HSE06 run on BaGa₂O₄ (Cc), Al at the Ga position (AlGa) (site 1 of 2), 1 in 8 finished: cell length a = 7.446 Å, lattice parameter b = 13.59 Å, c = 5.833 Å, ⟨d⟩ from the doped site to its 4 NNs = 1.776 Å, relative change in volume per atom = -0.284 %
r2SCAN run on La₃RhAl₃Ge₂ (P31m), neutral antisite Al on the La sublattice (AlLa), 27-atom cell finished: electronic density of states near the Fermi level (within about 0.4 eV) = 0.404 states/eV per atom
PBEsol run on rock-salt SrS finished: ν_VRH = 0.233, polycrystalline longitudinal sound velocity = 5.160 km/s, polycrystalline transverse sound velocity = 3.044 km/s, elastic Debye temperature θD = 336.4 K
HSE06 run on Ac2SH4 (R-3m), neutral H vacancy (11-fold site), 49-atom cell, from the pure elements (remark: doubtful: it includes the strain energy of another functional's geometry) finished: E_f = 1.18 eV
r2SCAN run on MgLa₂(100) (Cmcm), 7.6 Å film finished: electronic density of states near the Fermi level (within about 0.2 eV) = 1.114 states/eV per atom
PBEsol run on Sr₂Mg₂SiGe (P4mm), Pb at the Mg position (PbMg), 1 in 8 finished: electronic density of states near the Fermi level (within about 0.4 eV) = 0.318 states/eV per atom
r²SCAN+SOC run on SrAu₂Ga(112̄0) (P6₃/mmc), 11.3 Å film (remark: doubtful) finished: electronic density of states near the Fermi level (within about 0.2 eV) = 0.544 states/eV per atom
optPBE-vdW run on La₄MnOS₆ (P6₃mc), neutral S vacancy (VS) (3-fold site), 24-atom cell, from the pure elements (remark: not the ground state) finished: E_f = 4.23 eV
r2SCAN run on K₃CuC₄N₄ (R3c), B at the C position (BC) (2-fold site), 1 in 8 finished: net spin magnetic moment per cell = 1 Bohr magnetons, largest atomic spin magnetic moment = 0.198 Bohr magnetons
optB88-vdW run on VMoMnFeAl (R3m), Ga at the Al position (Ga_Al), 1 in 7 finished: electronic density of states near the Fermi level (within about 0.4 eV) = 0.671 states/eV per atom
MS0 run on B11 TiAu (P4/nmm) finished: electronic density of states near the Fermi level (within about 0.4 eV) = 0.535 states/eV per atom
HSE06+D3 run on ZrTeS₄ (C2/m), two-dimensional structure, 3 layers finished: mean nearest-neighbor separation = 2.577 Å, thickness between the outermost atoms = 14.99 Å, average spacing between neighboring layers = 6.031 Å
HSE06 run on Ti2V2C3N (R-3m), neutral V vacancy, 32-atom cell, from the pure elements (remark: doubtful: it includes the strain energy of another functional's geometry) finished: E_f = 5.48 eV
r²SCAN+SOC run on Hf₂RuSi₂(100) (P4/mbm), 18.8 Å film finished: electronic density of states near the Fermi level (within about 0.2 eV) = 0.455 states/eV per atom
HSE06 run on Cu2ZnGeS2Se2 (P1) finished: calculated bandgap = 1.28 eV; vs experiment: Cu2ZnGeS2Se2 (alloy, I-4): band gap = 1.69 eV (film, external quantum efficiency edge)
r2SCAN run on Sr₅Ag₂In (Fmmm), neutral In vacancy (VIn), 32-atom cell finished: electronic density of states near the Fermi level (within about 0.4 eV) = 0.751 states/eV per atom
PBEsol run on Cs₂KInCl₆(110) (Fm3̄m), 15.4 Å film finished: surface energy = 0.15 J/m²
PBEsol run on SrPdIn(001) (Pnma), 16.9 Å film finished: electron work function = 2.68 eV
mBEEF run on HgGaTeI (P3m1) finished: conduction-band effective mass = 0.14 m_e
MACE-MPA-0 (machine-learned potential) run on YGa₂AlN₄ (Pmm2), neutral antisite Al on the Y sublattice (AlY), 32-atom cell, from the pure elements finished: E_f = -0.15 eV
HSE06 run on LaRuIn₄(001) (Pmma), 22.2 Å film finished: electron work function = 3.34 eV
HSE06@PBE run on Ca2Br3Cl (Pm) finished: calculated largest energy gap near the Fermi level = 5.953 eV, calculated energy gap between occupied and unoccupied states = 5.953 eV
HSE06 run on K₂PbO₃ (Cmc2₁), N at the O position (NO) (next to 2 Pb), 1 in 18 finished: calculated largest energy gap near the Fermi level = 2.465 eV, calculated energy gap between occupied and unoccupied states = 2.465 eV, net spin magnetic moment per cell = 1 Bohr magnetons, largest atomic spin magnetic moment = 0.850 Bohr magnetons
rev-vdW-DF2 run on α-Sr2VO4 (I4/mmm) (remark: doubtful: it includes the strain energy of another functional's geometry) finished: ΔHf = -3.01 eV/atom